{"compound": "ZnHgTe₂", "space_group": "P4̄m2", "method": "PBEsol", "volume [Å³ per atom]": 31.1}
{"compound": "Li2O", "space_group": "Fm-3m", "method": "PBEsol", "remark": "doubtful", "mean lattice thermal conductivity at 300 K [W/(m K)]": 21.25, "mean lattice thermal conductivity at 300 K with a single isotope of each element [W/(m K)]": 21.97}
{"compound": "hexagonal La2O3", "space_group": "P-3m1", "method": "HSE06@PBE", "theoretical band gap [eV]": 5.72, "experiment": "band gap 5.4 eV (single crystal, optical absorption edge)"}
{"compound": "cubic AlAs", "system": "-2.4% biaxial strain in the (110) plane", "method": "r2SCAN", "volume [Å³ per atom]": 22.1, "experiment": "unstrained AlAs (F-43m): volume 22.67 Å³/atom (diffraction)"}
{"compound": "Pt₃Au", "space_group": "Pm3̄m", "method": "PBEsol", "density of states within about 0.4 eV of the Fermi level [states/eV per atom]": 1.060, "shear modulus (Hill average) [GPa]": 63.64, "Young's modulus (Hill average) [GPa]": 176.4, "highest zone-centre vibration of the computed cell [cm⁻¹]": 186.2, "Poisson's ratio (Hill average)": 0.386, "longitudinal speed of sound in a polycrystal [km/s]": 4.040}
{"compound": "PtCu₃", "space_group": "Pm3̄m", "system": "+1.5% biaxial strain in the (111) plane", "method": "LDA", "density of states within about 0.2 eV of the Fermi level [states/eV per atom]": 0.450, "mean Fermi velocity [10⁵ m/s]": 5.373}
{"compound": "NaCl-type GaTe", "method": "PBE", "density of states within about 0.2 eV of the Fermi level [states/eV per atom]": 0.385, "mean Fermi velocity [10⁵ m/s]": 11.73}
{"compound": "ScGa₂YN₄", "space_group": "Cmmm", "method": "r2SCAN", "density [g/cm³]": 5.920, "mean distance to the nearest neighbour [Å]": 2.230, "lattice constant a [Å]": 6.403, "lattice constant b [Å]": 9.020, "lattice constant c [Å]": 3.199, "mean distance from the Y site to its 6 nearest neighbours [Å]": 2.316}
{"compound": "rock salt TiC", "system": "-1.2% biaxial strain in the (001) plane", "method": "PBEsol", "volume [Å³ per atom]": 9.7, "experiment": "unstrained TiC (Fm-3m): volume 10.13 Å³/atom (diffraction)"}
{"compound": "A15 V₃Sn", "method": "PET-OMAD-S (machine-learned potential)", "lowest optical phonon at the zone centre (negative if imaginary) [cm⁻¹]": 91.42}
{"compound": "ZrPtGe", "space_group": "F4̄3m", "system": "-2% uniaxial strain along [110]", "method": "PBEsol", "volume [Å³ per atom]": 19.1, "experiment": "unstrained ZrPtGe (Pnma): volume 16.91 Å³/atom (295 K, diffraction)"}
{"compound": "RbO₃Cl", "space_group": "R3m", "method": "WC", "volume [Å³ per atom]": 16.8, "experiment": "volume 17.51 Å³/atom (diffraction)"}
{"compound": "fcc Li", "system": "+2.4% biaxial strain in the (110) plane", "method": "PBEsol", "resistivity at 300 K [μΩ cm]": 9.2, "experiment": "unstrained Li (Im-3m): resistivity 9.3 μΩ cm (293 K)"}
{"compound": "GaSbBP3", "space_group": "P3m1", "system": "on the lattice of GaAlBP3", "method": "PBEsol", "theoretical band gap [eV]": 0.00}
{"compound": "HfMo₃N₄", "space_group": "P6̄m2", "method": "r2SCAN", "bulk modulus [GPa]": 329}
{"compound": "greenockite (CdS)", "method": "PBEsol", "volume [Å³ per atom]": 24.8, "experiment": "volume 25.12 Å³/atom (diffraction)"}